Computed values

When C (Fd-3m) is measured, the volume is 5.67 Å³/atom (303 K, diffraction). PBE+D3(BJ) predicts that C (Fd-3m) has a volume of 6 Å³/atom.